{"formula": "FrCrSe2", "sg": "R-3m, #166", "xc": "HSE06", "E_form [eV atom⁻¹]": -0.97}
{"formula": "C14H18Br2At2N2", "sg": "P-1", "case": "at 1.5 GPa", "xc": "PBEsol", "remark": "doubtful", "electron effective mass m* [mₑ]": 4.31}
{"formula": "CrRhNi2", "sg": "F222", "case": "-2.4% biaxial strain in the (001) plane", "xc": "r²SCAN", "d_max from Cr to its first coordination shell [Å]": 2.573, "ε_⊥ (normal to the (001) plane) [%]": 2.436}
{"formula": "ZnTe", "sg": "P6422", "xc": "Stillinger-Weber (force field)", "remark": "doubtful: it relaxed to a cell whose proportions differ from the given one's by over 8%", "cell volume per atom [Å³ per atom]": 26.8, "experiment": "ZnTe (F-43m): volume = 28.22 Å³/atom (diffraction)"}
{"formula": "GeMg4O5", "sg": "I4/mmm", "case": "on the lattice of CdMg4O5", "xc": "r²SCAN", "average distance from each atom to its closest neighbor [Å]": 2.081, "average of the 6 shortest interatomic distances from the Ge site [Å]": 2.236}
{"formula": "zinc-blende MgTe", "case": "-4.5% uniaxial strain along [111]", "xc": "revPBE0", "theoretical direct band gap [eV]": 3.835, "optical transition energy (median) [eV]": 6.554, "experiment": "unstrained MgTe (F-43m): band gap = 3.5 eV (quoted in the Experimental column of Table 1)"}
{"formula": "C2Br3N", "sg": "P21/c, #14", "case": "at 1.5 GPa", "xc": "evGW0@PBEsol", "theoretical VBM–CBM gap [eV]": 6.00}
{"formula": "Hf2TiO5", "sg": "Cmc21, #36", "case": "at 8 GPa", "xc": "HSE06", "cell volume per atom [Å³ per atom]": 13.1}
{"formula": "Ag2CuAl2", "sg": "I4mm, #107", "xc": "vdW-DF3-opt1", "average DOS within approximately ±0.2 eV of the Fermi level [states/eV per atom]": 0.295}
{"formula": "NiS2", "sg": "Pnnm", "xc": "PBEsol", "theoretical VBM–CBM gap [eV]": 0.00, "experiment": "NiS2 (cubic pyrite, Pa-3): band gap = 0.3 eV (300 K, optical studies)"}
{"formula": "CoPtNiSi3", "sg": "Pmm2, #25", "xc": "PET-OMat-S (machine-learned potential)", "remark": "doubtful: it relaxed to a cell whose proportions differ from the given one's by over 8%", "cell volume per atom [Å³ per atom]": 13.8}
{"formula": "Co3Ni7", "sg": "Amm2, #38", "case": "-1% uniaxial strain along [100]", "xc": "PBEsol", "average DOS within approximately ±0.2 eV of the Fermi level [states/eV per atom]": 1.281, "degree of spin polarisation around E_F [%]": -75.41, "maximum local spin moment [Bohr magnetons]": 1.683, "strain energy per atom [meV atom⁻¹]": 0.666, "axial stress under uniaxial loading (tensile positive) [GPa]": -1.855}
{"formula": "MnNiZn6", "sg": "I4/mmm, #139", "case": "at 12 GPa", "xc": "PBEsol", "net magnetic moment μ [Bohr magnetons per atom]": 0.00}
{"formula": "Rb3RhH6", "sg": "Fm-3m, #225", "case": "at 1.5 GPa", "xc": "LMBJ", "theoretical VBM–CBM gap [eV]": 4.25}
{"formula": "BaCo3Cu2", "sg": "P6/mmm, #191", "xc": "TM", "E_form [eV atom⁻¹]": 0.32}
{"formula": "NbCoGa", "sg": "P-62m, #189", "xc": "OFR2", "remark": "doubtful: it includes the strain energy of another functional's geometry", "E_form [eV atom⁻¹]": -0.35}